Within PBEsol+DMFT, Mg2RhAl in P63/mmc is found to have a largest paramagnetic-state d-shell local moment at long times of 0.021 μ_B, a maximum equal-time d-shell moment of 1.000 μ_B and an effective mass enhancement of 1.022.
MoNiSb2 in P6_3/mmc was studied in MACE-MPA-0 (machine-learned potential), where its atomic volume equals 19 Å^3/atom.
C2H6N10S2 in P-1 was studied in PBE0-1/3, where its calculated VBM–CBM gap equals 4.8 eV.
Within PBEsol, 4H-germanium (remark: without LO-TO splitting) is found to have a maximum zone-center phonon frequency (no LO-TO splitting) of 287 cm⁻¹. In the lab, Ge (diamond type, Fd-3m) shows a highest zone-centre phonon of 301 cm⁻¹ (Raman scattering).
Mg2AuZn3 in R-3m was studied in PBEsol, where its calculated VBM–CBM gap equals 0.0 eV.
Within PBEsol, Co6FeHf2 in C2/m (under biaxial strain of +2% in the (010) plane) is found to have a density of electronic states g(E) within roughly 0.2 eV on either side of the Fermi level of 1.373 states/eV per atom, a near-EF spin polarization of -52.37 %, a maximum local spin moment of 1.957 μ_B and an average in-plane stress (σxx + σyy)/2 (tensile > 0) of 6.038 GPa.
Within HSE06, CsCd4Bi3 in P4/mmm (+2.4% uniaxial strain along [110]) is found to have a calculated VBM–CBM gap of 0.0 eV.
Pb4CdSeTe4 in I4/mmm was studied in vdW-DF-cx, where its calculated Eg^dir equals 0.887 eV.
IrFeCaGe2 in C2 was studied in PET-OMat-S (machine-learned potential), where its incompressibility equals 102 GPa.
Within r²SCAN+D3(BJ), CO2 in Pa-3 (at 2 GPa) is found to have a calculated VBM–CBM gap of 7.6 eV.
In3N2As in I-4m2 was studied in PBEsol, where its atomic volume equals 19 Å^3/atom.
rhombohedral LaAlO3 in R-3c was studied in TASK, where its strong-absorption onset (α = 10 μm⁻¹) equals 5.918 eV, its spectral reflectance at 589 nm equals 10.74 %, its n(589 nm) equals 1.975, its extinction coefficient at 589 nm equals 0.000, its n(193 nm) equals 2.547 and its extinction coefficient at 193 nm equals 0.416. When it is measured, the refractive index is 2 (at 1240 nm, spectroscopic ellipsometry).